PET-OMat-S (machine-learned potential) run on Co2NiCu (Cm, No. 8) finished: lowest Γ-point phonon frequency excluding acoustic modes (imaginary reported as negative) = 124.6 cm⁻¹
SevenNet-0+D3(BJ) (machine-learned potential) run on Na2TaNbO6 (R3, No. 146), biaxial ε∥ = +3%, (0001) plane finished: lowest Γ-point phonon frequency excluding acoustic modes (imaginary reported as negative) = 23.83 cm⁻¹
PBE run on rutile (titanium dioxide), biaxial ε∥ = -1.5%, (001) plane finished: mean atomic volume = 10.4 Å³/atom; vs experiment: unstrained TiO2 (P42/mnm): volume = 10.38 Å³/atom (diffraction)
LDA run on NiZnInSn (P3m1, No. 156) finished: calculated energy band gap = 0.00 eV
LDA run on CdI2-type hafnium diselenide (remark: without LO-TO splitting) finished: highest phonon wavenumber at q = 0 (without LO–TO splitting) = 220 cm⁻¹
PBE+D3(BJ) run on SiS2-type beryllium iodide (remark: doubtful) finished: mh* (harmonic average over directions) = 0.722 m_e
vdW-DF-cx run on Ta2CN (C2/m, No. 12) finished: average DOS within approximately ±0.2 eV of the Fermi level = 0.306 states/eV per atom
PBEsol run on CaF2 (Fm-3m) finished: calculated energy band gap = 7.24 eV; vs experiment: band gap = 12.1 eV (bulk)